Computed values

At the HSE06+D3 level, Br14C20N4 (P-1) (under 3 GPa) shows a V/N of 16.9 A^3/atom. According to r2SCAN+rVV10, In2BN2Sb (P3m1) has a mass per unit volume of 6.302 g/cc, an average nearest-neighbour interatomic distance of 2.032 Å, a unit cell dimension a of 3.414 Å, a lattice parameter c of 20.38 Å and a mean radius of the first coordination shell around the indium site of 2.133 Å. According to SCAN, CrTi2Zn (P4/mmm) has a density of electronic states g(E) within roughly 0.2 eV on either side of the Fermi level of 0.926 states/eV per atom and an average electron speed at the Fermi level of 2.860 10⁵ m/s. At the vdW-DF3-opt2 level, Ba2BO3Br (P321) (remark: doubtful) shows a hole effective mass (harmonic mean over directions) of 4.847 m_e. According to DFT (PBEsol), F6In2MoNa (P4/mmm) (P4/mmm chemical order, 33% hetero-pairs) has a calculated energy band gap of 0.23 eV. At the DFT-LDA level, AsAuCa (P-6m2) shows a bulk modulus B_0 of 74 GPa. According to r2SCAN+D3(BJ)-ATM, C3H5N9 (P-1) (+3% biaxial strain in the (001) plane) has a V/N of 10.0 A^3/atom. When unstrained C3H5N9 (P-1) is measured, the volume is 9.92 Å³/atom (150 K, diffraction). At the DFT (PBEsol) level, Ag2Al5Cu (Cmmm) ((010) plane strained biaxially by -0.75%) shows a density of electronic states g(E) within roughly 0.2 eV on either side of the Fermi level of 0.331 states/eV per atom, an energy relative to the unstrained structure of 1.218 meV/atom and an average in-plane stress (σ_xx + σ_yy)/2 (tensile > 0) of -1.688 GPa. At the PET-OMAD-S (machine-learned potential) level, ordered Mg0.375Zn0.625S0.75Te0.25 (P3m1) (remark: without LO-TO splitting) shows a top zone-centre optical mode of 363 cm^-1. At the BLYP level, BaO4W2 (I41/amd) shows a calculated energy band gap of 0.00 eV. According to HSE06 hybrid DFT, AgIrO6Pt2 (R3) has a calculated minimum vertical band gap of 0.787 eV. At the MS2 level, Ca2GeHfO6 (I4/m) shows a V/N of 11.5 A^3/atom. According to PBEsol+DMFT, L12 niobium trialuminide has a long-time d-shell moment in the paramagnet (maximum over sites) of 0.117 Bohr magnetons, a largest instantaneous d-shell magnetic moment of 1.704 Bohr magnetons and a quasi-particle mass in units of the bare band mass of 1.070. According to rVV10, C14H12O8S4 (P-1) (+0.5% uniaxial strain parallel to [001]) (remark: doubtful: the cell isn't fully relaxed) has a hole effective mass (harmonic mean over directions) of 2.147 m_e, an energy relative to the unstrained structure of 0.058 meV/atom and a longitudinal stress in uniaxial tension (+) or compression (−) of 0.069 GPa. At the AM05 level, Sc2V3Rh (R-3m) shows a V/N of 15.9 A^3/atom. According to DFT (PBEsol), Co2Cu (P2/m) has a density of electronic states g(E) within roughly 0.2 eV on either side of the Fermi level of 1.137 states/eV per atom, a spin polarisation near the Fermi level of -71.40 % and a max. atomic spin moment m_s of 1.636 Bohr magnetons.